Calculated properties

Calculations on Bi₂Mg₂Ca (P3̄m1, no. 164) (+3% uniaxial strain along [0001]) with r²SCAN+D3(BJ) yield a direction-averaged hole mass mh (harmonic mean) of 0.157 m_e, an E_strained − E_unstrained of 4.769 meV atom⁻¹ and a tension-positive uniaxial stress of 1.822 GPa. Measurements on unstrained Bi2Mg2Ca (P-3m1) find a hole mass of 0.46 m_e (single crystal, density-of-states mass from room-temperature Seebeck and Hall data).
Calculations on Al₂LaYO₆ (P3̄m1, no. 164) with DFT-LDA yield a direction-averaged hole mass mh (harmonic mean) of 1.683 m_e.
Calculations on GaSc₂YN₄ (C2/m, no. 12) (-3.6% uniaxial strain along [001], other dimensions held) with DFT (r2SCAN) yield a direction-averaged hole mass mh (harmonic mean) of 0.315 m_e.
Calculations on ordered Sn₀.₅Ge₀.₅N (Ima2, no. 46) (+3% biaxial strain in the (010) plane) with DFT (PBE) yield a direction-averaged hole mass mh (harmonic mean) of 0.683 m_e, an E_strained − E_unstrained of 16.88 meV atom⁻¹ and an average in-plane normal stress (+ tensile, − compressive) of 6.164 GPa.